According to PBE+D3, tetragonal WCaO4 has a lattice parameter a of 5.255 Å and a c-axis length of 11.384 Å. Measurements on WCaO4 (I41/a) find a = 5.25, c = 11.39 Å (scheelite). According to B3LYP, orthorhombic ScLaO3 (space group No. 62) has a lattice parameter a of 5.851 Å, a b-axis length of 8.161 Å and a c-axis length of 5.708 Å. In the lab, it shows a = 5.791, b = 8.095, c = 5.68 Å (diffraction, on the paper's own axes). At the rev-vdW-DF2 level, half-Heusler CoTiSb (space group No. 216) shows a lattice parameter a of 5.859 Å. Experiment gives it a = 5.883 Å (C1b half-Heusler, X-ray powder diffraction). At the optB86b-vdW level, Ga3Nd3Ge2O10S3 (space group No. 190) shows a lattice parameter a of 10.069 Å and a c-axis length of 7.354 Å. Experimentally, Ga3Nd3Ge2O10S3 (P-62c) has a = 10.016, c = 7.337 Å (hexagonal, single crystal).